At the a Pourbaix diagram (r2SCAN+U, with tabulated energies of ions and oxides) level, MnGeO4 [Cmmm, No. 65] shows a highest atomic fraction in aqueous or gaseous species (excluding O and H atoms) at pH 0 over the potential range 1.23 to 1.8 V of 100 %, a volume ratio of oxygen-containing solid products to the parent phase at its least stable potential between 1.23 and 1.8 V at pH 0 of 0.0 and a largest thermodynamic driving force for aqueous decomposition at pH 0 over the 1.23 to 1.8 V potential window of 0.12 eV/atom.
According to a Pourbaix diagram (r2SCAN+rVV10, with tabulated energies of ions and oxides), WMnO5 [P-1, No. 2] has a highest atomic fraction in aqueous or gaseous species (excluding O and H atoms) at pH 0 over the potential range 1.23 to 1.8 V of 50 %, a volume ratio of oxygen-containing solid products to the parent phase at its least stable potential between 1.23 and 1.8 V at pH 0 of 0.7 and a largest thermodynamic driving force for aqueous decomposition at pH 0 over the 1.23 to 1.8 V potential window of 0.15 eV/atom.
At the a Pourbaix diagram (r2SCAN+U, with tabulated energies of ions and oxides) level, double perovskite Sc2MnNiO6 shows a highest atomic fraction in aqueous or gaseous species (excluding O and H atoms) at pH 0 over the potential range 1.23 to 1.8 V of 100 %, a volume ratio of oxygen-containing solid products to the parent phase at its least stable potential between 1.23 and 1.8 V at pH 0 of 0.0 and a largest thermodynamic driving force for aqueous decomposition at pH 0 over the 1.23 to 1.8 V potential window of 0.31 eV/atom.
According to a Pourbaix diagram (r2SCAN+U, with tabulated energies of ions and oxides), MnHgTeO6 [P312, No. 149] has a highest atomic fraction in aqueous or gaseous species (excluding O and H atoms) at pH 0 over the potential range 1.23 to 1.8 V of 100 % and a volume ratio of oxygen-containing solid products to the parent phase at its least stable potential between 1.23 and 1.8 V at pH 0 of 0.0.